* TiAgAl₂ [P4/mmm, tetragonal], P = 1.5 GPa: EAM (force field) (remark: doubtful: it relaxed to a cell whose proportions differ from the given one's by over 8%) mean atomic volume 17.0 A^3/atom
* TaWReP₃ [Cm, monoclinic]: DFT (r2SCAN) mean atomic volume 14.7 A^3/atom
* TiCuAl₂ [Pmn2₁, orthorhombic]: PET-OMat-S (machine-learned potential) mean atomic volume 14.9 A^3/atom
* Au₃Cu₃Bi₂ [Amm2, orthorhombic]: PET-OMAD-S (machine-learned potential) bulk elastic modulus 104 GPa
* Ge3Si [P3m1], -3% biaxial strain in the (0001) plane: Tersoff (force field) strain-induced change in total energy 24.59 meV atom⁻¹, mean in-plane stress σ∥ (positive = tensile) -6.278 GPa
* PbSc₂ZrO₆ [I4̄2m, tetragonal]: DFT (PBEsol) computed Eg^dir 2.705 eV
* ZrHf3O8 [I-42d]: WC computed band-gap energy 4.13 eV
* SnS, two-dimensional structure: HSE03 computed Eg^dir 1.787 eV
* PbS, two-dimensional structure, cell parameters taken from SnS: DFT (LDA) (remark: doubtful) conduction band minimum below the vacuum level 3.19 eV
* NbSi₃C₂Ge₂ [P3m1, trigonal]: MACE-MPA-0 (machine-learned potential) lowest optical phonon frequency at Γ (imaginary shown as negative) 42.05 cm⁻¹
* Ta3V3GaGe [R3], +0.75% biaxial strain in the (10-10) plane: DFT (PBEsol) electronic DOS in a window of about ±0.2 eV centered on the Fermi energy 1.520 states/eV per atom, strain-induced change in total energy 0.627 meV atom⁻¹, mean in-plane stress σ∥ (positive = tensile) 0.981 GPa
* TaTe₂ [P6₃/mmc, hexagonal]: DFT (LDA) (remark: without LO-TO splitting) highest-frequency Γ mode without LO–TO splitting 219 cm⁻¹
* SrBi₂TiO₆ [R32, rhombohedral]: PET-OMat-S (machine-learned potential) mean atomic volume 16.8 A^3/atom
* L12-ordered PtFe₃: SevenNet-l3i5 (machine-learned potential) formation energy -0.15 eV/atom
* ZrN [P63/mmc]: DFT (PBEsol) computed band-gap energy 0.00 eV; vs experiment: ZrN (Fm-3m): band gap = 0 eV (a metal, no gap)
* ordered Sn₀.₂₅Ge₀.₂₅Si₀.₅O₂ [Cmm2, orthorhombic]: SevenNet-l3i5+D3(BJ) (machine-learned potential) lowest optical phonon frequency at Γ (imaginary shown as negative) 170.9 cm⁻¹
* ScCu2InO4 [C2/m], -1.5% biaxial strain in the (010) plane: DFT (LDA) (remark: doubtful) harmonic mean of the directional hole effective masses 1.771 m_e
* InS, two-dimensional structure, -1.5% in-plane uniaxial strain perpendicular to the shortest lattice vector: DFT (PBEsol) conduction band minimum below the vacuum level 4.71 eV
* SnGeSiS₆ [Cc, monoclinic], P = 3 GPa: DFT (PBE) (remark: doubtful) harmonic mean of the directional hole effective masses 0.992 m_e
* CuPTe₂ [R3m, rhombohedral], P = 4 GPa: DFT (PBE) electronic DOS in a window of about ±0.2 eV centered on the Fermi energy 0.563 states/eV per atom, mean magnitude of the group velocity on the Fermi surface 6.623 10⁵ m/s
* CoNiAl₃ [R3m, rhombohedral]: EAM (force field) lowest optical phonon frequency at Γ (imaginary shown as negative) 102.2 cm⁻¹
* wurtzite AlSb [P63mc]: DFT (PBE) mean atomic volume 30.2 A^3/atom; vs experiment: AlSb (F-43m): volume = 28.86 Å³/atom (diffraction)
* Cr₂OSeBr₂ [Pmm2, orthorhombic]: rev-vdW-DF2 mass per unit volume 4.816 g/cm³, avg. NN distance rNN 2.315 angstrom, length of lattice vector a 3.373 angstrom, b 4.795 angstrom, c lattice constant 7.649 angstrom, average Se-site bond length (4 nearest neighbors) 2.438 angstrom
* Cd₂AsCl [P3m1, trigonal], +2.4% biaxial strain in (0001), no Poisson relaxation: DFT (PBE) (remark: without LO-TO splitting) highest-frequency Γ mode without LO–TO splitting 185 cm⁻¹
* AsGa₂Al₅N₈ [P4̄2m, tetragonal]: vdW-DF (remark: doubtful: the gap is so narrow that the bands may be inverted) CBM effective mass 0.47 m_e
* KNiV3O9 [R3]: PBE+U formation energy -2.22 eV/atom
* SrAl₄ [I4/mmm, tetragonal], biaxially strained by -1.5% in the (110) plane: DFT (PBEsol) mean atomic volume 21.4 A^3/atom
* NaGe2 [P-3m1], on the lattice of SrGe2: DFT (PBE) electronic DOS in a window of about ±0.2 eV centered on the Fermi energy 0.462 states/eV per atom, mean magnitude of the group velocity on the Fermi surface 5.076 10⁵ m/s
* TiNi₃GeSi₃ [Pm, monoclinic], biaxially strained by +4.5% in the (001) plane: DFT (PBE) electronic DOS in a window of about ±0.2 eV centered on the Fermi energy 0.606 states/eV per atom, strain-induced change in total energy 20.83 meV atom⁻¹, mean in-plane stress σ∥ (positive = tensile) 4.575 GPa
* HfSnS₄ [P3m1, trigonal]: GW (G0W0@PBE) computed Eg^dir 2.659 eV
* ordered Ta₀.₅Nb₀.₅SeSI₂, two-dimensional structure, εyy = +3%, other strain components zero, y in-plane and ⊥ shortest lattice vector: DFT (LDA) conduction band minimum below the vacuum level 3.98 eV
* ordered HgS₀.₆Se₀.₄ [R3m, rhombohedral]: DFT (LDA) stiffness matrix element C44 12.68 GPa, Poisson's ratio (Voigt–Reuss–Hill average) 0.385, longitudinal sound speed in the polycrystalline material 3.192 km s⁻¹, polycrystalline shear wave velocity 1.380 km s⁻¹, θD from elastic constants 156.4 K